Calculated properties

r2SCAN+rVV10 run on orthorhombic TaPd₂ (Immm), (100) biaxial strain, ε = -1.5% finished: volume per atom = 15 Å^3/atom [measured: unstrained TaPd2 (Immm): volume 15.36 Å³/atom (diffraction)]
GGA-PBEsol run on cubic TaCo₂Al (Fm3̄m), (001) biaxial strain, ε = -0.75% finished: volume per atom = 13 Å^3/atom
CHGNet 0.3.0+D3(BJ) (machine-learned potential) run on rhombohedral As₂SSe₂ (R3̄m), (0001) biaxial strain, ε = -1.5% (remark: without LO-TO splitting) finished: highest Γ-point phonon frequency = 240 cm^-1
r2SCAN+SOC run on Cs2LiGaCl6 (P-3m1) (remark: doubtful: it includes the strain energy of another functional's geometry) finished: enthalpy of formation = -1.9 eV/atom
HSE run on tetragonal TiRh₂Ni (P4/mmm) finished: volume per atom = 13 Å^3/atom
PBEsol+SOC run on tetragonal RbNaLi₂Te₂ (P4mm) finished: average electron effective mass = 0.23 mₑ
PET-MAD-S 1.6 (machine-learned potential) run on tetragonal CaAgCuSi₂ (I4̄m2) finished: Voigt–Reuss–Hill shear modulus = 46.06 GPa, Young's modulus (Voigt–Reuss–Hill average) = 116.9 GPa, elastic modulus C11 = 139.8 GPa, elastic modulus C12 = 39.02 GPa, elastic modulus C13 = 64.11 GPa, elastic modulus C33 = 151.0 GPa
HSE run on trigonal HIrS₂ (P3m1) finished: calculated direct band gap = 2.853 eV